HSE06 run on tetragonal lithium strontium orthosilicate (space group I-42m), V_{Li}[0] center, periodic cell with 32 atoms finished: computed widest gap near the Fermi level = 6.483 eV, computed gap between filled and empty levels = 0.160 eV, net spin moment of the cell = 1 μB, largest spin moment on one atom = 0.142 μB
MS0 run on tetradymite-type Sb2SeTe2, Ga_{Sb} center, site fraction 1/14 finished: computed widest gap near the Fermi level = 0.411 eV, computed gap between filled and empty levels = 0.411 eV [lab value: undoped Sb2SeTe2 (R-3m): band gap = 0.34 eV (296 K, optical transmission)]
HISS run on ScInZnSe3 (space group Cmcm), (110) surface, 3.7 Å film finished: computed band gap = 2.44 eV
r2SCAN+rVV10 run on tetragonal Y5NiSe4 (space group I4/m) finished: volume = 23.5 Å³/atom
MS-B86bl run on tetragonal BeGeSb2(1 1 0) surface (space group I-42d), 4.1-Å-thick slab finished: electron affinity = 4.34 eV
r²SCAN run on tetragonal TaRu3Al2(1 1 0) surface (space group P4/mmm), 6.5-Å-thick slab finished: surface energy = 2.66 J/m2
r²SCAN run on tetragonal Pd2CoNiSn8 (space group I4/mmm) finished: formation energy = -0.19 eV/atom
WC run on Hf6CN5 (space group Cmmm), (010) surface, 13.6 Å film (remark: doubtful: it includes the strain energy of another functional's geometry) finished: surface energy = 1.65 J/m2
GGA-PBEsol run on wurtzite-stannite MgCu2SiSe4, Sb_{Si} center, site fraction 1/4 (remark: doubtful) finished: substitution energy = 1.65 eV
r2SCANh run on monoclinic InAlGa3Sb5 (space group Cm) (remark: doubtful: it includes the strain energy of another functional's geometry) finished: energy of mixing from InAl4Sb5 and InGa4Sb5 in the Imm2 structure = 2.179 meV/atom
HSE06 run on orthorhombic tricobalt boride(1 0 0) surface (space group Pnma), 12.7-Å-thick slab (remark: doubtful: the cells may be in different spin or electronic states, so their differences needn't come from the stated change) finished: work function = 4.37 eV
r²SCAN run on LaIrIn2 (space group Cmcm), (001) surface, 4.1 Å film finished: work function = 3.84 eV
LDA run on tetragonal RuCoCu2 (space group P4/mmm) finished: density of states within about 0.2 eV of the Fermi level = 1.271 states/eV per atom, mean Fermi velocity = 2.855 10⁵ m/s, spin polarisation near the Fermi level = -40.50 %, largest spin moment on one atom = 1.701 μB
PET-MAD-S 1.6 (machine-learned potential) run on rhombohedral Be3ZnTe3S (space group R3m) finished: formation energy = -0.60 eV/atom
GGA-PBEsol run on cubic Cs2PoBr6 (space group Fm-3m), Cs_{i}[0] center, periodic cell with 36 atoms finished: computed widest gap near the Fermi level = 2.110 eV, computed gap between filled and empty levels = 0.000 eV
TM run on MoFe3Ir12 (space group P4/mmm) (remark: not the ground state) finished: density of states within about 0.4 eV of the Fermi level = 0.945 states/eV per atom, spin polarisation near the Fermi level = 18.73 %, largest spin moment on one atom = 2.893 μB